| compound | symmetry | case | lab value | theory | remark | result |
|---|---|---|---|---|---|---|
| gold gallium selenide (AuGaSe$_2$) | I$\bar{4}$2m, tetragonal | - | - | r²SCAN | - | orientationally averaged effective hole mass (harmonic average) 0.543 m_0 |
| CoPd2Al3 | P4/mmm | - | - | TM | - | electronic density of states near the Fermi level (within about 0.2 eV) 0.372 states/eV per atom; spin polarization ratio near the Fermi energy 8.71 %; largest local magnetic moment (spin contribution) 0.586 μB |
| scandium silver sulfide (Sc$_5$AgS$_8$) | F$\bar{4}$3m, cubic | - | - | HSE06 | - | unit cell dimension a 10.74 Å; crystallographic density D$_x$ 3.160 g/cm^3; nearest-neighbor distance averaged over all atoms 2.501 Å; mean nearest-neighbour (NN) distance of sulfur for a coordination number of 4 2.567 Å |
| HHgOF | Pmn21 | - | HHgOF (P212121): volume = 12.59 Å³/atom (diffraction) | SevenNet-0+D3(BJ) (machine-learned potential) | - | V/N 12.5 Å3/atom |
| thallium titanium oxide (Tl$_2$TiO$_3$) | Pnma, orthorhombic | - | - | HSE06 | doubtful: the cells may differ in a second way, such as a distortion that only some of them made, so their differences needn't come from the stated change | calculated minimum direct band gap 2.214 eV |
| intermetallic MgTiAu$_4$ | P4/mmm, tetragonal | (110) surface, 4.8 Å slab | - | SevenNet-l3i5 (machine-learned potential) | - | surface energy γ 0.68 J m⁻² |
| lanthanum tin selenide (LaSnSe) | I4/mmm, tetragonal | (100) surface, 6.3 Å slab | - | HSE06 | - | electron work function 3.90 eV |
| SrGa6 | P4/mmm | Si substituting for Ga (3-fold site), 1 in 24 | - | PBEsol | - | substitution energy E$_{sub}$ 0.45 eV |
| SrCaSb2O2Se3 | Cm | - | - | LDA | - | V/N 21.7 Å3/atom |
| titanium phosphide (Ti$_4$P$_3$) | I$\bar{4}$3d, cubic | sulfur atom occupying a phosphorus lattice site ($\mathrm{S_{P}}$), substitution level 1/12 | - | HSE06 | - | substitution energy E$_{sub}$ 0.18 eV |
| Hf$_3$ZrS$_7$Se | P3m1, trigonal | neutral sulfur vacancy ($\mathrm{V_{S}}$) (site 4 of 7), 36 atoms per supercell, pure elements as reference | - | r2SCAN+D3(BJ) | - | formation enthalpy 4.56 eV |
| Ga7P2As5 | I-4m2 | Sb substituting for As (site 3 of 3), 1 in 10 | - | r²SCAN | - | substitution energy E$_{sub}$ 0.76 eV |